Calculated properties

| Compound | Symmetry | Case | Functional | Result | measured |
|---|---|---|---|---|---|
| In23PtSc8 | P4/mmm, tetragonal | - | DFT-r2SCAN | D_calc 7.49 g cm⁻³; ΔE vs. competing phases 14 meV/atom; atomisation energy per atom 3.34 eV per atom; DOS at E_F 0.35 per eV per atom | - |
| Ga2Ti5N3 | R-3m | interstitial C | DFT-r2SCAN | binding energy for single-C insertion -1.90 eV; lattice volume expansion due to a single carbon interstitial 6.9 Å³; change in total magnetic moment of the cell on adding one C atom 0.00 μ_B | - |
| GaFeMn(0 1 0) surface | Pnma, orthorhombic | - | DFT-r2SCAN | E_vac − E_F 4.43 eV | - |
| HfTi5N5 | C2/m | dilute Ho solute | DFT-r2SCAN | enthalpy of solution of Ho 0.27 eV; Ho dissolution enthalpy under solute-saturated conditions 1.17 eV; Ho solute misfit volume ΔV 8.3 Å³ | - |
| K2C2O4 | Pbam | - | r²SCAN+rVV10 | hole polaron level above the VBM 3.19 eV; self-trapping energy E_ST of a hole 1.20 eV | - |
| Mn6Fe7 | R-3m | - | DFT-r2SCAN | bulk modulus B 117 GPa | - |
| LuRbSe2 | R-3m, rhombohedral | - | r²SCAN+rVV10 | bulk modulus B 44 GPa | - |
| Ir3Sm5(2 2 1) surface | P4/ncc, tetragonal | - | DFT-r2SCAN | surface energy σ 1.09 J m⁻² | - |
| K2NiF4-type RuBa2O4 | I4/mmm, tetragonal | - | DFT-r2SCAN | formation energy from the elements -2.30 eV per atom | - |
| Ir2Si(0 1 3) surface | Pnma, orthorhombic | - | DFT-r2SCAN | E_vac − E_F 5.21 eV | - |
| Nb3Se4 | P63/m, hexagonal | - | DFT-PBEsol | elastic shear modulus 50 GPa; E-modulus 125 GPa | - |
| InAl3Sb4 | P-43m | Ni on Al's site | r²SCAN+rVV10, against HSE06's band edges | donor level below the CBM 1.35 eV; acceptor CTL w.r.t. VBM 0.39 eV; deepest defect level measured from the nearest band edge 0.39 eV | - |
| V5Si4(1 1 0) surface | Pnma, orthorhombic | - | DFT-r2SCAN | surface energy σ 2.23 J m⁻² | - |
| zinc blende BeO | - | - | DFT-r2SCAN | cell volume per atom 6.9 Å3/atom | BeO (P63mc): volume = 6.90 Å³/atom (diffraction) |
| Ca24Ru5WO36 | P-1 | - | DFT-r2SCAN | D_calc 4.39 g cm⁻³; ΔE vs. competing phases 50 meV/atom; atomisation energy per atom 5.64 eV per atom | - |
| PdLaSi3(1 1 2) surface | I4mm, tetragonal | - | RPA, on RPBE's structures | hydrogen adsorption energy in the random phase approximation -0.11 eV | - |